Calculated properties

Within PET-MAD-S 1.6 (machine-learned potential), IrGe [P213] is found to have an energy of formation of -0.2 eV per atom. Measurements on IrGe (Pnma) find a formation enthalpy of -66.21 kJ/mol (direct synthesis calorimetry).

Within DFT (r2SCAN), Sn2Ge3SiN8 [#160] (+1.5% uniaxial strain along [0001]) is found to have a theoretical band gap of 1.8 eV.

AlScN2 [#156] (-1.5% uniaxial strain along [11-20]) was studied in DD-PBE0, where its theoretical smallest direct gap equals 4.438 eV.

Within DFT-PBEsol, iridium monoboride [#62] is found to have an electron-phonon coupling constant λ of 0.150 and an electrons' mean free path at 300 K of 29.45 nm.